Calculations on the (10-10) facet of cesium vanadium iodide CsVI3 (space group P63/mmc) (6.9 Å thick film) with HSE06 (remark: not the ground state) yield a CBM depth below vacuum of 1.65 eV.

With r2SCAN+rVV10, we obtain for the neutral Se vacancy (Vac_{Se}) (next to 1 V and 2 W) in a sheet of tungsten molybdenum vanadium selenide WMoVSe6 (calculated in a cell of 27 atoms) (remark: doubtful) a CBM depth below vacuum of 5.07 eV.

Calculations on a two-dimensional crystal of molybdenum ditelluride (space group P-6m2) (number of layers: 3) with r2SCAN+rVV10 (remark: doubtful) yield a CBM depth below vacuum of 4.00 eV. In experiments on MoTe2 (P63/mmc), the electron affinity is 4.14 eV (film, 5.6 nm, UPS valence edge combined with the Tauc gap).

Calculations on the orthorhombic perovskite bismuth indate (0 1 0) surface (space group Pna21) (5.6 Å thick film) with HSE06 yield a CBM depth below vacuum of 2.10 eV.

Calculations on the (11-20) facet of magnesium gold phosphide MgAuP (space group P3m1) (8.2 Å thick film) with HISS+SOC (remark: doubtful: this k-mesh is coarse for a metal) yield a CBM depth below vacuum of 4.00 eV.

Calculations on a two-dimensional crystal of Sn3GeS4Se4 (space group Pm) (number of layers: 2) with HSE06+D3 yield a CBM depth below vacuum of 5.19 eV.

With HISS, we obtain for the Mg8SiSn3 (1 1 1) surface (space group Pm-3m) (11.5 Å thick film) a CBM depth below vacuum of 2.79 eV.

Calculations on a (010) film of Mn2Ag2AlS6 (about 10 Å thick (on the ordered crystal's own axes)) with r2SCAN yield a CBM depth below vacuum of 5.30 eV.

With HSE06, we obtain for a slab model of the (010) surface of lead dioxide (approximately 15 Å thick) a CBM depth below vacuum of 7.50 eV.

Calculations on the CdZn4Se2Te3 (0 1 0) surface (space group Cm) (6.3 Å thick film) with HISS yield a CBM depth below vacuum of 3.32 eV.

With OFR2, we obtain for the (010) surface of MgZnTe2 (space group Pna21) (13.3 Å film) a CBM depth below vacuum of 3.18 eV.

With PBEsol, we obtain for the Ni2Ge3O8 (1 0 0) surface (space group C2/m) (14.1 Å thick film) a CBM depth below vacuum of 4.86 eV.

With LDA, we obtain for the (0 1 0) facet of mercury zinc selenide HgZn2Se3 (space group Cc) (18.5 Å thick film) a CBM depth below vacuum of 4.75 eV.

With LDA, we obtain for the KHBr2 (1 0 0) surface (space group I4/mcm) (10.9 Å thick film) a CBM depth below vacuum of 2.65 eV.

With r2SCAN, we obtain for the (001) surface of Sr3In2P4 (space group Pnnm) (4.3 Å film) a CBM depth below vacuum of 2.63 eV.

Calculations on a sheet of BSe with r2SCAN+D3(BJ)-ATM yield a CBM depth below vacuum of 2.87 eV.

Calculations on a two-dimensional crystal of Hf2PtS3Se3 (space group Cm) (number of layers: 2) with r2SCAN+D3(BJ) (remark: doubtful) yield a CBM depth below vacuum of 4.83 eV.

With HSE12s, we obtain for the (1 1 1) facet of sodium palladium hydride Na2PdH6 (space group Fm-3m) (16.7 Å thick film) a CBM depth below vacuum of 2.33 eV.

With r2SCAN+rVV10, we obtain for the (0 1 0) facet of indium aluminum telluride InAlTe3 (space group P21/c) (16.2 Å thick film) a CBM depth below vacuum of 4.70 eV.

Calculations on the (1 0 0) facet of rubidium lithium chloride RbLiCl2 (space group Cmcm) (10.2 Å thick film) with HLE16 yield a CBM depth below vacuum of 1.60 eV.

With HSE06, we obtain for the (100) surface of NaZnAsO4 (space group I-4) (5.1 Å film) a CBM depth below vacuum of 2.30 eV.

Calculations on the strontium zirconate (0 0 1) surface (space group C2/c) (8.3 Å thick film) with HLE16 yield a CBM depth below vacuum of 2.59 eV.

With HSE06, we obtain for the (11-20) surface of Cd3ZnS4 (space group R3m) (6.0 Å film) a CBM depth below vacuum of 3.66 eV.

Calculations on a two-dimensional crystal of palladium sulfide Pd2S3 (space group Pmmn) (1-layer) with r2SCAN+D3(BJ) yield a CBM depth below vacuum of 4.60 eV.